vdW-DF-cx run on monoclinic B2S3 [P21/c] finished: cell parameter a = 3.895 angstrom, unit-cell edge length b = 10.740 angstrom, lattice parameter c = 18.721 angstrom, lattice angle β = 98.55 degrees
HSE06+D3 run on gadolinium aluminate perovskite finished: cell parameter a = 5.249 angstrom, unit-cell edge length b = 7.368 angstrom, lattice parameter c = 5.199 angstrom; vs experiment: a = 5.29, b = 7.44, c = 5.25 Å (powder XRD, on the paper's own axes)
r2SCAN+D3 run on tetragonal pentavanadium trisilicide finished: cell parameter a = 9.298 angstrom, lattice parameter c = 4.665 angstrom; vs experiment: a = 9.428, c = 4.75 Å (T1, tetragonal)
BEEF-vdW run on fluorite-type LuH2 [Fm-3m] finished: cell parameter a = 5.038 angstrom; vs experiment: a = 5.033 Å (fluorite type)
r2SCAN+D3 run on SeO2 [P42/mbc] finished: cell parameter a = 8.329 angstrom, lattice parameter c = 5.073 angstrom; vs experiment: a = 8.35, c = 5.08 Å (selenolite, 299 K, X-ray diffraction)
PBE0 run on OsTe2 (osmium ditelluride) [No. 205] finished: cell parameter a = 6.399 angstrom; vs experiment: a = 6.382 Å (pyrite type)
r2SCAN+D4 run on BiSeI (bismuth selenoiodide) [No. 62] finished: cell parameter a = 8.858 angstrom, unit-cell edge length b = 4.237 angstrom, lattice parameter c = 10.764 angstrom; vs experiment: a = 8.697, b = 4.221, c = 10.574 Å (293 K, diffraction, on the paper's own axes)
r2SCAN+D3 run on helvine (Be3Mn4Si3O12S) (remark: D3 may have made this false) finished: cell parameter a = 8.230 angstrom; vs experiment: a = 8.294 Å (helvine)
vdW-DF2 run on alpha-gadolinium dicarbide finished: cell parameter a = 3.852 angstrom, lattice parameter c = 6.384 angstrom; vs experiment: a = 3.718, c = 6.275 Å (α, tetragonal CaC2 type)
revPBE run on Ruddlesden-Popper strontium orthotitanate finished: cell parameter a = 3.950 angstrom, lattice parameter c = 12.741 angstrom; vs experiment: a = 3.885, c = 12.59 Å (powder diffraction)
SCAN run on beta-gallium(III) nitride finished: cell parameter a = 4.498 angstrom; vs experiment: a = 4.5 Å (cubic)
r2SCAN+rVV10 run on Co2FeGa [Fm-3m] finished: cell parameter a = 5.653 angstrom; vs experiment: a = 5.737 Å (L2_1)
GGA-PBE run on Ag3PO4 (silver(I) phosphate) [No. 218] finished: cell parameter a = 6.106 angstrom; vs experiment: a = 6.004 Å (diffraction structure determination)
BEEF-vdW run on half-Heusler MnPtSn finished: cell parameter a = 6.287 angstrom; vs experiment: a = 6.25 Å (cubic half-Heusler, 300 K, powder XRD)
r2SCANh run on BiVO2(SeO3)2 [No. 14] finished: cell parameter a = 6.818 angstrom, unit-cell edge length b = 7.115 angstrom, lattice parameter c = 27.277 angstrom, lattice angle β = 90.18 degrees
optB86b-vdW run on double perovskite Sr2CaWO6 [No. 14] finished: cell parameter a = 5.756 angstrom, unit-cell edge length b = 5.879 angstrom, lattice parameter c = 10.023 angstrom, lattice angle β = 125.21 degrees; vs experiment: a = 5.77, b = 5.854 Å (powder X-ray diffraction, on the paper's own axes)